First-principles data

Within revTPSS, orthorhombic Cu2MnSiSe2Te2 (Fmm2, orthorhombic) (remark: doubtful: it includes the strain energy of another functional's geometry) is found to have a formation energy of -0.12 eV per atom.
scheelite-type hafnium germanate (+2.4% biaxial strain in the (001) plane) was studied in AM05, where its strain energy equals 17.31 meV/atom and its avg. in-plane stress (+ = tension) equals 10.81 GPa.
Within vdW-DF-cx, orthorhombic LiCN (lithium cyanide) (Pmmn, orthorhombic) is found to have an atomic volume of 11.8 A^3/atom. Experimentally, LiCN (Pnma) has a volume of 17.69 Å³/atom (diffraction).
orthorhombic CaAlNO (Pmc21, orthorhombic) was studied in r²SCAN+D3(BJ)-ATM, where its formation energy equals -2.26 eV per atom.
Within MACE-MPA-0 (machine-learned potential), tetragonal Zr2NbPd (P4/mmm, tetragonal) is found to have a formation energy of -0.36 eV per atom.
BeZn2S3 (P3m1) (at 1 GPa) was studied in DFT-PBEsol, where its static ε_r equals 8.5.
Within DFT (r2SCAN), trigonal GaAl2N3 (P-3m1, trigonal) (remark: without LO-TO splitting) is found to have a highest optical phonon frequency at Γ of 793 cm⁻¹.
MgLaPd2Ge (I-4m2) was studied in rev-vdW-DF2, where its electronic density of states near the Fermi level (within about 0.2 eV) equals 0.698 states/eV per atom.
Within hybrid DFT (HSE06), cubic CaLaCuGa (F-43m, cubic) is found to have a bulk modulus B of 48 GPa.
monoclinic MgSn2HgTe4 (P2/m, monoclinic) was studied in PET-OMat-S (machine-learned potential), where its Hill-averaged shear modulus G_H equals 14.60 GPa, its Hill Young's modulus E_H equals 39.14 GPa, its Poisson's ratio (Voigt–Reuss–Hill average) equals 0.341, its longitudinal acoustic velocity (polycrystalline average) equals 3.019 km/s, its isotropic aggregate V_S equals 1.483 km/s and its Debye temperature derived from elastic moduli equals 158.8 K.
trigonal CdZn3S3Te (P3m1, trigonal) was studied in Stillinger-Weber (force field) (remark: without LO-TO splitting), where its highest optical phonon frequency at Γ equals 441 cm⁻¹.
orthorhombic MoW3 (Immm, orthorhombic) (-1% biaxial strain in the (010) plane) was studied in PET-OMat-S (machine-learned potential), where its atomic volume equals 15.9 A^3/atom.
Within DFT (r2SCAN), Y2VSbO8 (I-4m2) is found to have a lowest zone-centre optic mode frequency (negative when imaginary) of 80.66 cm⁻¹, an orientation-averaged phonon thermal conductivity at room temperature of 3.999 W/mK and a phonon thermal conductivity along the c-axis at room temperature of 4.387 W/mK.
trigonal Co2In2Ge (P-3m1, trigonal) was studied in hybrid DFT (HSE06) (remark: without LO-TO splitting), where its highest optical phonon frequency at Γ equals 240 cm⁻¹.
Within TM, cubic SrGeF6 (strontium hexafluorogermanate) (Fm-3m, cubic) (+2.4% biaxial strain in the (111) plane) is found to have an atomic volume of 18.8 A^3/atom.
Within DFT-PBEsol, tetragonal Fr5HBr4 (I4/m, tetragonal) is found to have a computed direct band gap of 2.946 eV.
Within DFT (r2SCAN), tetragonal MgAuZn2 (I4/mmm, tetragonal) is found to have an atomic volume of 15.7 A^3/atom.
Within DFT-PBEsol, monoclinic MgMn3OTe3 (C2, monoclinic) is found to have a formation energy of -0.37 eV per atom.
cubic Zr3ZnC (Pm-3m, cubic) was studied in DFT-PBEsol, where its formation energy equals -0.46 eV per atom.
TaNbCo2Si2 (P-4m2) (+0.75% biaxial strain in the (001) plane) was studied in DFT-PBEsol (remark: doubtful), where its direction-averaged optical dielectric constant equals 21.07 and its static refractive index n(0) averaged over directions equals 4.590.
rhombohedral BaSrSeTe (R3m, rhombohedral) was studied in hybrid DFT (HSE06), where its formation energy equals -2.12 eV per atom.
Within DFT-PBEsol, TiNbGe4 (F222) (remark: without LO-TO splitting) is found to have a highest optical phonon frequency at Γ of 290 cm⁻¹.
monoclinic RbH2PO3S (Cm, monoclinic) was studied in TPSS (remark: doubtful: it includes the strain energy of another functional's geometry), where its formation energy equals -1.49 eV per atom.
Within DFT (r2SCAN), tetragonal CoRuAg (I4mm, tetragonal) is found to have a total magnetic moment per atom of 0.78 Bohr magnetons per atom.